wurtzite AlN (P63mc), +1.6% uniaxial strain along [11-20]
functional: HSE06@PBE
calculated E_g (direct): 5.414 eV
lab value: unstrained AlN (wurtzite, P63mc): band gap 6.2 eV (300 K, direct)

AuCuHgI4 (P222), on the lattice of AgCuHgI4
functional: PBE
average nearest-neighbor distance: 2.713 Å
mean distance between the gold site and the 4 closest atoms: 2.844 Å

NbO2 (I41/amd, no. 141)
functional: MACE-MPA-0 (machine-learned potential)
energy relative to the C2/m phase: -26.08 meV per atom

BaCo2As2 (I4/mmm, no. 139), (001) plane strained biaxially by +3%
functional: PBEsol
lattice parameter a: 3.936 Å
cell length c: 12.27 Å
calculated density: 7.075 g cm⁻³
average nearest-neighbor distance: 2.513 Å
smallest first-neighbour distance of cobalt: 2.303 Å
longest Co–X distance (X = first-shell neighbor): 2.303 Å
lab value: unstrained BaCo2As2 (ThCr2Si2-type tetragonal, I4/mmm): a = 3.958, c = 12.67 Å (x-ray diffraction)

RbAu (Pm-3m, no. 221), (001) plane strained biaxially by -4.5%
functional: PBEsol
E_strained − E_unstrained: 9.602 meV per atom
direction-averaged in-plane stress σ_ip (positive for tension): -1.033 GPa

AuNiSe2 (Amm2, no. 38)
functional: PBEsol
calculated band gap E_g: 0.00 eV

MnAg3 (Pmm2, no. 25)
functional: PET-OMat-S (machine-learned potential)
ΔE_f: 0.16 eV per atom

TaN (P63mc, no. 186)
functional: LDA (VWN)
density of states within about 0.2 eV of the Fermi energy: 0.224 states/eV per atom
mean magnitude of the group velocity on the Fermi surface: 2.817 10⁵ m/s